Calculated properties

1. CoAg (P63/mmc): MACE-MPA-0 (machine-learned potential) atomic volume 15 Å3/atom
2. GeSiCSn (P3m1, trigonal), +0.8% biaxial strain in the (0001) plane: HSE06 hybrid DFT (remark: doubtful: the step to a band edge, which was taken from another method's bands, may not hold here) calculated bandgap 0.0 eV
3. SnGeSeTe, sheet, +2% uniaxial strain along a shortest lattice vector: HSE06@PBE calculated min. direct gap 1.157 eV
4. Ta<sub>5</sub>Nb (Pmm2, orthorhombic): r2SCAN meta-GGA (remark: doubtful: it includes the strain energy of another functional's geometry) formation energy from the elements 0.2 eV atom⁻¹
5. AgCu<sub>2</sub>Sn (F-43m, cubic): PET-OMat-S (machine-learned potential) wavenumber of the lowest-lying optical phonon at the Brillouin zone centre (negative if imaginary) 91.66 1/cm
6. Ba<sub>2</sub>ZrTiO<sub>6</sub> (Fm-3m, cubic): DFT (PBEsol) crystallographic density D<sub>x</sub> 6.217 g/cm3, average nearest-neighbor distance 2.176 Å, a-axis length 8.166 Å, ⟨d<sub>NN</sub>⟩ (Zr site, 6-fold coordination) 2.100 Å
7. RuSi2 (Fm-3m): DFT (PBEsol) atomic volume 15 Å3/atom
8. KBe<sub>2</sub>BO<sub>3</sub>H<sub>2</sub> (R32, rhombohedral), on the lattice of KBe2BO3F2: HSE06@PBE calculated min. direct gap 6.204 eV
9. Ta<sub>2</sub>MoSi<sub>6</sub> (Immm, orthorhombic): PET-OMat-S (machine-learned potential) (remark: without LO-TO splitting) top zone-centre optical mode 378 1/cm
10. GeSb2Te4, sheet: HSE06@PBE calculated bandgap 0.7 eV
11. beta-FeB (Pnma, orthorhombic), -2% biaxial strain in the (001) plane: MACE-MPA-0 (machine-learned potential) atomic volume 8 Å3/atom [experiment: unstrained FeB (Pnma): volume = 8.23 Å³/atom (300 K, diffraction)]
12. bcc Ni, at 4.5 GPa: DFT (PBEsol) (remark: doubtful) net magnetization 0.5 μB/atom [experiment: Ni (bcc, Im-3m): saturation moment per atom = 0.52 μB (film under 3.5 nm thick on GaAs(001))]
13. RbNa<sub>2</sub>Fe<sub>2</sub>F<sub>7</sub> (I4/mmm, tetragonal): r2SCAN meta-GGA net magnetization 0.0 μB/atom
14. InGaZnO<sub>4</sub> (R3m, rhombohedral), +1.2% biaxial strain in the (0001) plane: DFT (PBEsol) wavenumber of the lowest-lying optical phonon at the Brillouin zone centre (negative if imaginary) 87.91 1/cm
15. ThRu2Sn2 (I4/mmm): PET-OMat-S (machine-learned potential) (remark: without LO-TO splitting) top zone-centre optical mode 252 1/cm
16. Al8As7Sb (Pm), +1.2% uniaxial strain along [010]: GFN1-xTB (tight binding) strain-induced change in total energy 0.692 meV per atom, axial stress under uniaxial loading (tensile positive) 0.795 GPa
17. CaIrO<sub>3</sub> (Cmcm, orthorhombic): DFT (PBEsol) spin polarization near the Fermi level -7.44 %
18. In4Se3S (Cm), -3% biaxial strain in the (100) plane: PBE+D3(BJ) CBM effective mass 0.12 mₑ
19. Gd6Os7Al16 (Fm-3m): PBE+U atomic volume 18 Å3/atom
20. AuNiSeTe (R3m, rhombohedral), at 12 GPa: AM05 (remark: doubtful: the average over energy may be far from the value at the Fermi level itself, and can even change the other way) DOS near E<sub>F</sub> (about ±0.2 eV) 0.540 states/eV per atom
21. Fe2OF3 (Cmcm), -0.5% biaxial strain in the (001) plane: DFT (PBE) (remark: not the ground state) distance from iron to the furthest atom in its first coordination sphere 2.140 Å, ε<sub>⊥</sub> (normal to the (001) plane) 0.491 %
22. LiYZnP2 (Pmmm): DFT (PBEsol) crystallographic density D<sub>x</sub> 4.592 g/cm3, average nearest-neighbor distance 2.537 Å, a-axis length 3.751 Å, lattice constant b 3.830 Å, lattice parameter c 5.618 Å, ⟨d<sub>NN</sub>⟩ (Zn site, 8-fold coordination) 2.578 Å
23. CdRh<sub>2</sub>O<sub>4</sub> spinel, on the lattice of ZnRh2O4: HSE06 hybrid DFT calculated bandgap 3.0 eV
24. fluorite-type PtIn<sub>2</sub>: AM05 atomic volume 22 Å3/atom [experiment: volume = 21.37 Å³/atom (diffraction)]
25. ordered Hf<sub>0.25</sub>Zr<sub>0.75</sub>N (R-3m, rhombohedral): DFT (PBEsol) atomic volume 12 Å3/atom
26. V<sub>6</sub>Co<sub>16</sub>GeSi<sub>6</sub> (Fm-3m, cubic): DFT (PBE) formation energy from the elements -0.4 eV atom⁻¹
27. ReS4Se4W3 (No. 156), under 4 GPa pressure: PBE+D3(BJ) atomic volume 17 Å3/atom
28. PtSn<sub>4</sub> (Ccce, orthorhombic): DFT (PBE) DOS near E<sub>F</sub> (about ±0.2 eV) 0.336 states/eV per atom
29. beta-tridymite SiO<sub>2</sub>, +2.4% uniaxial strain along [11-20], other dimensions held: LAK calculated min. direct gap 5.545 eV [experiment: unstrained SiO2 (P42/mnm): optical gap = 8.75 eV (single crystal, 290 K, optical absorption threshold)]
30. ordered MoSe<sub>1.5</sub>Te<sub>0.5</sub> (P3m1, trigonal), +2.4% biaxial strain in the (0001) plane: DFT (PBE) calculated bandgap 0.4 eV [experiment: MoSe1.5Te0.5 (alloy, P63/mmc): optical gap = 1.42 eV (1 layer, photoluminescence peak)]
31. ordered Sc<sub>0.5</sub>In<sub>0.5</sub>N (R-3m, rhombohedral), +0.75% uniaxial strain along [0001]: DFT (PBE) mean ε<sub>trans</sub> -0.140 %
32. gamma-Mg<sub>2</sub>GeO<sub>4</sub>, +2% biaxial strain in the (110) plane: DFT (PBEsol) low-frequency dielectric constant 9